LDA predicts that the (110) surface of PbBiO2Cl (Cmcm) (10.2 Å film) has a calculated band gap of 2.00 eV. When PbBiO2Cl (Cmcm) is measured, the optical gap is 2.45 eV (at an unstated temperature, by diffuse reflectance, on a powder).
HSE06 predicts that a (10-10) slab of Cs$_{3}$F$_{2}$Cl (No. 164) (7.6 Å film) has a calculated smallest direct gap of 5.643 eV.
r2SCAN gives In$_{\mathrm{Ti}}$ in Cu3Au-type TiIr$_{3}$ (1 in 8) a substitution energy of 3.33 eV.
SOGGA predicts that Va$_{\mathrm{Sc}}^{0}$ in Sc$_{3}$Ru$_{2}$IrAl$_{3}$ (No. 189) (27-atom cell) has a density of states within about 0.4 eV of the Fermi level of 0.591 states/eV per atom.
revTPSS gives Au$_{\mathrm{Co}}$ (16-fold site) in ZrCo$_{5}$ (No. 216) (1 in 20) (remark: doubtful: it includes the strain energy of another functional's geometry) a substitution energy of -0.47 eV.
r2SCAN gives a (110) slab of HfTa$_{5}$Mo$_{4}$ (No. 123) (4.5 Å film) (remark: doubtful) a density of states within about 0.2 eV of the Fermi level of 1.065 states/eV per atom.
PBEsol gives Au$_{2}$Ag$_{7}$ (No. 189) a volume of 16.9 Å³/atom.
optB88-vdW gives Ag$_{\mathrm{Au}}$ in YAu$_{4}$ (No. 12) (1 in 24) (remark: doubtful: it includes the strain energy of another functional's geometry) a substitution energy of 0.31 eV.
PBEsol+D3 predicts that Mg2Cd2ZnS5 (Cm) has an electron effective mass of 0.19 m_e.
HSE06 gives Sc$_{\mathrm{Ir}}$ in IrSn$_{2}$ (No. 225) (1 in 8) a density of states within about 0.4 eV of the Fermi level of 0.355 states/eV per atom.
HISS predicts that potassium hexafluoroarsenate (No. 12) has a calculated band gap of 9.56 eV.
PET-OMat-S+D3(BJ) (machine-learned potential) gives Va$_{\mathrm{S}}^{0}$ (site 1 of 5) in CdZn$_{5}$S$_{5}$Se (No. 8) (36-atom cell, from the pure elements) a formation energy of 3.03 eV.
MS-PBEl gives a (110) slab of YbGa (No. 221) (10.0 Å film) a work function of 3.00 eV.
SevenNet-0 (machine-learned potential) gives a neutral Ti-on-Co antisite in Ti2CoAl (I4/mmm) (32-atom cell, from the pure elements) a formation energy of 1.73 eV.
r2SCAN+rVV10 predicts that ScTaCo2Bi2 (Pmn21) has a volume of 18.7 Å³/atom.
r2SCAN+SOC predicts that C$_{\mathrm{i}}^{0}$ in Ca$_{2}$La$_{2}$Ru (No. 123) (30-atom cell, from the pure elements) (remark: doubtful: it includes the strain energy of another functional's geometry) has a formation energy of -0.48 eV.
HSE06 predicts that a (001) slab of CaGa$_{2}$Al (No. 62) (11.2 Å film) (remark: doubtful: it includes the strain energy of another functional's geometry) has a surface energy of 0.92 J/m2.
LDA gives Se$_{\mathrm{Si}}$ in stishovite (silicon dioxide) (1 in 8) a substitution energy of 8.73 eV.
PBEsol gives Va$_{\mathrm{Al}}^{0}$ (site 2 of 2) in Ti$_{12}$NiAl$_{3}$ (No. 123) (32-atom cell) a density of states within about 0.4 eV of the Fermi level of 1.295 states/eV per atom.
PBEsol+DMFT gives Mo substituting for Ge in alpha-GeTe (R3m) (1 in 16) a largest lasting moment of a d shell in the paramagnet of 3.248 μB and a largest instantaneous moment of a d shell of 3.466 μB.
PBEsol predicts that a (100) film of silver nickelate (about 10 Å thick (on the ordered crystal's own axes)) has a density of states within about 0.2 eV of the Fermi level of 0.514 states/eV per atom, a spin polarisation near the Fermi level of 14.19 % and a largest spin moment on one atom of 0.533 μB.
PET-OMat-S (machine-learned potential) gives WRh$_{3}$Al$_{2}$ (No. 123) a shear modulus (Hill average) of 127.4 GPa, a Young's modulus (Hill average) of 321.4 GPa, an elastic constant C11 of 416.7 GPa, an elastic constant C12 of 109.5 GPa, an elastic constant C13 of 162.6 GPa and an elastic constant C33 of 324.9 GPa.
r2SCAN predicts that Cr$_{9}$Ru$_{4}$ (No. 166) has a lattice constant a of 4.638 Å and a lattice constant c of 25.38 Å.
r2SCAN gives a (11-20)-oriented surface of radium tin fluoride (RaSnF6) (R-3, No. 148) (d_slab = 7.6 Å) a calculated band gap of 6.25 eV.